Simulation summary

According to r2SCANh, CsYZnSe3 [Cmcm, #63] has a volume of 30.5 Å^3/atom. Measurements on it find a volume of 29.82 Å³/atom (153 K, diffraction). At the r2SCAN+rVV10, corrected for spin-orbit coupling level, Cs3Sb2Br9 [P-3m1] shows a formation energy from the elements of -1.34 eV/atom. According to BLYP, GdAl2 [Fd-3m] has a net magnetic moment μ of 2.43 μ_B/atom. Experiment gives GdAl2 (Fd-3m) a saturation moment per atom of 2.32 μB (C15). According to vdW-DF3-opt2, cubic Laves phase ZrCr2 has a formation energy from the elements of -0.04 eV/atom. According to HSE06, Th3P4-type Nd3Te4 (structure from r2SCAN with the rVV10 vdW correction) (remark: 4f levels left out) has a theoretical Eg of 0.00 eV. According to vdW-DF-cx, 3C-SiC [F-43m] has an effective isotropic shear modulus μ of 186 GPa, an isotropic Young's modulus of 434 GPa, an orientation-averaged Poisson's ratio of 0.167, a second-order elastic constant C11 of 385 GPa, a second-order elastic constant C12 of 133 GPa and a second-order elastic constant C13 of 133 GPa. In experiments on it, the shear modulus is 186 GPa (β), the Young's modulus is 448 GPa (3C), the Poisson's ratio is 0.14 (3C (β)), the C11 is 390 GPa (cubic) and the C12 is 142 GPa (cubic). According to r2SCANh, Co3O4 [Fd-3m, #227] has a theoretical Eg of 2.65 eV. According to SCAN, AlB2-type CrB2 has a volume of 7.8 Å^3/atom. In the lab, it shows a volume of 7.82 Å³/atom (diffraction). At the PBE level, alpha-Bi2Mo3O12 (remark: it relaxed far from the starting structure) shows a theoretical Eg of 2.81 eV. As measured, it has a band gap of 2.88 eV. According to PBEsol, NaIn(TeO3)2 [Pbca, #61] has a volume of 14.8 Å^3/atom. In the lab, NaIn(TeO3)2 (Pbca) shows a volume of 14.96 Å³/atom (298 K, diffraction). At the HSE06 level, K4Nb6O17 [Pna21, #33] (with r2SCAN cell and atomic positions) shows a theoretical Eg of 4.32 eV. In experiments on K4Nb6O17 (Pna21), the band gap is 3.3 eV (layered photocatalyst). According to optB86b-vdW, TbIG (Tb3Fe5O12) has a bulk modulus B of 159 GPa. According to r2SCANh, Ni3Sn-type LaAl3 [P63/mmc, #194] has a volume of 22.4 Å^3/atom. At the B3LYP level, hexagonal La2O2S [P-3m1] (on the r2SCAN structure) shows a theoretical Eg of 4.53 eV. According to PBEsol, Zn2In2S5 [R3m, #160] has a unit cell dimension c of 45.295 angstrom. Experiment gives it c = 46.27 Å (hexagonal, polytype III_a). At the r2SCANh level, CdI2-type TiCl2 [P-3m1] shows a lattice parameter along the a axis of 3.675 angstrom and a unit cell dimension c of 6.097 angstrom. As measured, it has a = 3.561, c = 5.875 Å. At the revPBE level, BaMnO3 [P63mc, #186] shows a theoretical minimum direct band gap of 2.21 eV. According to r2SCAN+D4, ordered Ba0.6Sr0.4TiO3 [C2/m, #12] has a lattice parameter along the a axis of 16.756 angstrom, a b lattice parameter of 5.590 angstrom, a unit cell dimension c of 6.847 angstrom and a unit cell parameter beta of 105.80 °. At the B3LYP level, rocksalt LiBr [Fm-3m, #225] shows a bulk modulus B of 24 GPa. When LiBr (Fm-3m) is measured, the bulk modulus is 23.8 GPa (rocksalt, 293 K). At the rev-vdW-DF2 level, 1T-PtS2 [P-3m1, #164] shows a formation energy from the elements of -0.41 eV/atom. In experiments on it, the formation enthalpy is -108.8 kJ/mol. At the r2SCAN+rVV10 level, YAl2 [Fd-3m] shows a volume of 20.1 Å^3/atom. At the revPBE+D3 level, alpha-Zn3P2 shows a theoretical Eg of 0.38 eV. Experiment gives Zn3P2 (P42/nmc) a band gap of 1.5 eV (tetragonal, direct). According to RPBE, Ta4AlC3 [P63/mmc] has a bulk modulus B of 229 GPa. Measurements on Ta4AlC3 (P63/mmc) find a bulk modulus of 261 GPa (high-pressure X-ray diffraction). According to r2SCANh, CsCl-type ScRh has a volume of 16.4 Å^3/atom. When it is measured, the volume is 16.45 Å³/atom (diffraction).